First-principles data

compound & space group & system & method & result & observed \\
\hline
MnVF6 & R-3 & - & r²SCAN & total magnetic moment per atom 0.75 μ_B/atom & - \\
chalcopyrite AgInSe2 & I-42d & - & r2SCAN+rVV10 & total magnetic moment per atom 0.00 μ_B/atom & - \\
AlH$_{2}$Cl & C2/m & - & r2SCAN+D4 & volume per atom 20.9 Å³/atom & - \\
La$_{3}$O$_{2}$S$_{2}$ & R$\bar{3}$m & - & PBE & volume per atom 21.6 Å³/atom & - \\
TiNbSi & Pnma & - & r²SCAN & formation energy -0.70 eV per atom & - \\
Mn$_{3}$Ir$_{3}$Ge$_{2}$B & P$\bar{6}$ & - & r²SCAN & crystal density 11.88 g/cm^3; energy above the lowest-energy combination of other phases 40 meV per atom; atomization energy per atom 5.39 eV per atom; N(E$_{F}$) 0.29 per eV per atom & - \\
CsRb$_{2}$LiCl$_{4}$ & P4/mmm & - & r2SCAN+rVV10 & crystal density 3.25 g/cm^3; energy above the lowest-energy combination of other phases 57 meV per atom; atomization energy per atom 3.37 eV per atom & - \\
CsAgHgSe$_{2}$ & Cmme & - & r²SCAN & total magnetic moment per atom 0.00 μ_B/atom & - \\
LiMnF4 & P21/c & - & PBE & theoretical E$_{gap}$ 1.12 eV & - \\
Li3Sb & Fm-3m & - & PBE & volume per atom 17.6 Å³/atom & volume = 17.75 Å³/atom (diffraction) \\
OsBe & Pm$\bar{3}$m & - & r²SCAN & shear modulus G 138 GPa; Young's modulus 354 GPa & - \\
Cs2PdSb2 & Cmcm & - & HSEsol & formation energy -0.62 eV per atom & - \\
ordered Mg$_{0.25}$Zn$_{0.75}$Se & P$\bar{4}$3m & - & r²SCAN & theoretical dE_g/d ln V -4.18 eV; band gap pressure coefficient 68.9 meV per GPa; theoretical volume deformation potential of the minimum direct band gap -4.18 eV & - \\
Y2Ru2BeB3 & Pc & - & r²SCAN & formation energy -0.55 eV per atom & - \\
α-Hg$_{3}$S$_{2}$Cl$_{2}$ & - & - & G₀W₀@r2SCAN (with r2SCAN's spin-orbit coupling added) & theoretical lowest direct G₀W₀ quasiparticle gap including SOC 3.60 eV; theoretical difference between the direct and fundamental band gaps (G0W0+SOC) 0.02 eV & - \\
Rb2Hg3Te4 & Ibam & - & HSE06 & theoretical E$_{gap}$ 1.94 eV & - \\
Rb$_{2}$LuCl$_{5}$ & C2 & - & PBE & formation energy -2.19 eV per atom & - \\
CuInF$_{6}$ & P$\bar{3}$1c & - & r²SCAN & mean binding energy of lithium atoms occupying interstitial voids 5.35 eV per atom; ΔV/V$_{0}$ on Li insertion 5.7 %; V$_{avg}$ for Li intercalation 5.35 V; inserted Li per f.u. 1; energy above the convex hull of competing phases when fully loaded with lithium 12 meV per atom & - \\
GdBrCl & R3m & - & HSE06+D3 & volume per atom 26.7 Å³/atom & - \\
Mn$_{3}$Fe$_{2}$RuAs$_{3}$ & Amm2 & - & PBE & crystal density 8.16 g/cm^3; energy above the lowest-energy combination of other phases 22 meV per atom; atomization energy per atom 4.31 eV per atom; N(E$_{F}$) 0.44 per eV per atom & - \\
K$_{3}$AuSe$_{2}$ & R$\bar{3}$c & - & r2SCAN+rVV10 & crystal density 3.85 g/cm^3; atomization energy per atom 3.09 eV per atom & - \\
manganese ditelluride (MnTe$_{2}$) & Pnnm & - & r2SCAN+rVV10 & maximum local magnetic moment 4.28 Bohr magnetons; saturation magnetic polarisation J$_{s}$ 0.00 T; absolute spin polarisation at the Fermi level 0.0 %; E(lowest non-FM order) − E(FM) -63 meV per magnetic atom & MnTe2 (cubic, Pa-3): ordered moment = 5 μB (for Mn, 4.2 K) \\
MnPdF$_{4}$ & Cmmm & start: HSE06 & DFT (HSE06) & energy gap E$_{g}$ of the HSE06 starting point for one-shot GW 2.34 eV & - \\
CsCl-type lead monosulfide & - & - & r2SCANh & crystal density 8.28 g/cm^3 & PbS (cubic, Fm-3m): density = 7.5 g/cm³ \\
Li7U2N6 & Cmmm & - & r²SCAN & formation energy -1.02 eV per atom & - \\
Cr$_{2}$TaNbO$_{8}$ & P2 & - & r²SCAN & theoretical direct band gap 2.16 eV & - \\
ScPtZn & Cmcm & - & r²SCAN & shear modulus G 53 GPa; Young's modulus 141 GPa & - \\
LiTi4MoAl4 & P4/m & - & r²SCAN & maximum local magnetic moment 0.65 Bohr magnetons; saturation magnetic polarisation J$_{s}$ 0.00 T; absolute spin polarisation at the Fermi level 0.0 %; E(lowest non-FM order) − E(FM) -10 meV per magnetic atom & - \\
CuHgMn$_{2}$O$_{6}$ & C2/m & - & r²SCAN & crystal density 5.41 g/cm^3; energy above the lowest-energy combination of other phases 32 meV per atom; atomization energy per atom 4.19 eV per atom & - \\
K$_{4}$BaP$_{2}$ & R$\bar{3}$m & - & r2SCAN+rVV10 & theoretical E$_{gap}$ 1.20 eV & - \\
BaCaMo$_{2}$O$_{8}$ & I$\bar{4}$ & - & HSE06 & total magnetic moment per atom 0.00 μ_B/atom & - \\
dolomite CaMg(CO3)2 & R-3 & - & AFQMC on cohesion (with the RPA's size correction) & AFQMC cohesive energy 5.84 eV per atom; correlation fraction of the cohesive energy (E$_{coh}$^corr/E$_{coh}$) 33 % & - \\